Simulation summary

| Crystal | Symmetry | System | Method | Volume [Å³/atom] | experiment |
|---|---|---|---|---|---|
| ZnIn2SnO6 | P-6m2 | P = 5 GPa | PET-OMAD-S (machine-learned potential) | 12.3 | - |
| monoclinic InGaO3 | C2/m | P = 2.5 GPa | PET-OMat-S+D3(BJ) (machine-learned potential) | 12.4 | InGaO3 (P63/mmc) at ambient pressure: volume = 11.42 Å³/atom (diffraction) |
| SrZrRu6Si4 | P6/mmm | - | SevenNet-0 (machine-learned potential) | 16.2 | - |
| WMoTe4 | P-6m2 | -0.8% isotropic strain within the (0001) plane | rev-vdW-DF2 | 25.3 | - |
| SrSc2PbO6 | P4/mmm | P = 2 GPa | PET-OMAD-S (machine-learned potential) | 13.4 | - |
| Ge5Si3 | R3m | +3% isotropic strain within the (0001) plane | LDA | 22.3 | - |
| RbAgO | I4/mmm | input structure in space group I4/mmm | PBEsol | 23.9 | volume = 23.74 Å³/atom (diffraction) |
| rock-salt BaSe | - | P = 0.5 GPa | PW91 | 36.5 | BaSe (Fm-3m) at ambient pressure: volume = 35.94 Å³/atom (diffraction) |